[PBE0@PBE] GeSb2Te4, sheet: calculated band gap = 1.20 eV
[DFT-PBEsol] Pb5Se4Te in C2/m, under 0.5 GPa pressure: calculated smallest direct gap = 0.255 eV
[DFT-PBEsol] MnCoPtNi in Pmmm, -0.75% (100) biaxial strain (remark: doubtful): density of states within about 0.2 eV of the Fermi level = 1.097 states/eV per atom, spin polarisation near the Fermi level = 32.69 %
[PBE+D3(BJ)] SiAsCl in Ima2 (remark: doubtful): hole mass (harmonic mean over directions) = 1.775 m_e
[LAK] MgZnSe2 in P3m1: volume = 25.2 Å³ per atom
[PET-MAD-S 1.6 (machine-learned potential)] RhPt in R-3m, +1.6% (0001) biaxial strain: energy relative to the unstrained cell = 9.073 meV/atom, mean in-plane stress, positive in tension = 6.124 GPa
[MACE-MPA-0 (machine-learned potential)] Co5Pd3 in P-6m2: energy of formation = 0.08 eV per atom
[PET-OMAD-S (machine-learned potential)] HfZr2Nb2N5 in I4mm, at 5 GPa: volume = 11.0 Å³ per atom
[DFT-PBE] beta-SnF2 in P212121: calculated smallest direct gap = 3.856 eV
[DFT (r2SCAN)] ThOs2Ge2 in I4/mmm: energy of formation = -0.50 eV per atom
[PET-OMAD-S+D3(BJ) (machine-learned potential)] epsilon-bismuth oxide: volume = 16.3 Å³ per atom [observed: volume = 17.62 Å³/atom (293 K, diffraction)]
[DFT (LDA)] AlTiGeN in P-6m2 (remark: doubtful: the k-mesh, or the interpolation on it, may be too coarse): density of states within about 0.2 eV of the Fermi level = 0.353 states/eV per atom
[DFT-PBEsol] SnCd3O4 in P3m1: energy of formation = -1.03 eV per atom
[DFT-PBEsol] ScIn2GaO6 in R3, +1.5% (0001) biaxial strain: energy relative to the unstrained cell = 5.642 meV/atom, mean in-plane stress, positive in tension = 5.077 GPa
[DFT-PBEsol] PbHfNAs in P3m1: calculated band gap = 0.00 eV
[DFT-PBEsol] scandium aluminate in R-3, under 4.5 GPa pressure (remark: doubtful): hole mass (harmonic mean over directions) = 1.950 m_e
[DFT-PBEsol] NbMo2CrN4 in P-6m2: volume = 9.5 Å³ per atom
[DFT-PBE] diplatinum silicide in P6_3/mmc: density of states within about 0.2 eV of the Fermi level = 0.397 states/eV per atom
[revPBE] LuZrPtAu3 in Cm, at 4 GPa: density of states at the Fermi level = 0.356 states/eV per atom
[DFT-PBEsol] SbO2 in I41/amd (remark: doubtful): energy relative to the C2/c structure = 230.9 meV/atom
[DFT-PBE] MgZnW2O8 in P2: shortest distance from Mg to its first shell of neighbours = 2.084 Å, longest distance from Mg to its first shell of neighbours = 2.181 Å
[DFT-PBE] Cs2AgLaCl6 in Fm-3m: energy of formation = -1.92 eV per atom
[DFT (r2SCAN)] Sc3AlN4 in P-43m, +1.5% [110] uniaxial strain: density = 3.348 g/cm³, mean distance to the nearest neighbour = 2.003 Å, shortest distance from Sc to its first shell of neighbours = 2.098 Å, longest distance from Sc to its first shell of neighbours = 2.112 Å, mean transverse strain = -0.535 %
[DFT (LDA)] beta-silver iodide: shear modulus (Hill average) = 5.37 GPa, Young's modulus (Hill average) = 15.44 GPa, elastic constant C11 = 47.86 GPa, elastic constant C12 = 38.03 GPa, elastic constant C13 = 35.43 GPa [observed: shear modulus = 4.4 GPa (β), Young's modulus = 12 GPa (β), C11 = 29.3 GPa (wurtzite, 298 K), C12 = 21.3 GPa (wurtzite, 298 K), C13 = 19.6 GPa (wurtzite, 298 K)]
[DFT (r2SCAN)] ScInO3 in R3c, +0.5% biaxial strain in the (10-10) plane: volume = 12.3 Å³ per atom
[DFT-PBEsol] InGaAlSb3 in P6_3mc: elastic constant C44 = 20.02 GPa, Poisson's ratio (Hill average) = 0.284, Vickers hardness (empirical estimate) = 3.659 GPa, longitudinal speed of sound in a polycrystal = 3.933 km/s, transverse speed of sound in a polycrystal = 2.161 km/s, elastic Debye temperature = 228.9 K
[DFT-PBEsol] CsSn in Cmcm: volume = 47.6 Å³ per atom [observed: CsSn (I41/acd): volume = 45.51 Å³/atom (295 K, diffraction)]
[PBE+D3(BJ)] WMoS2Se2 in P3m1, -4.5% biaxial strain in the (0001) plane: strain normal to the (0001) plane = 1.712 %
[PBE+D3(BJ)] WVS2Se2 in P-6m2: volume = 18.3 Å³ per atom
[DFT-PBEsol] Mg2CdZnS4 in P4mm, at 3 GPa: change in volume = -3.243 %
[DFT-PBE] Pt in Fm-3m: bulk modulus = 252 GPa [observed: bulk modulus = 276.4 GPa (300 K)]
[DFT-PBE] ZrSiC2 in R3m, +4.5% biaxial strain in the (0001) plane (remark: without LO-TO splitting): top optical phonon = 729 cm⁻¹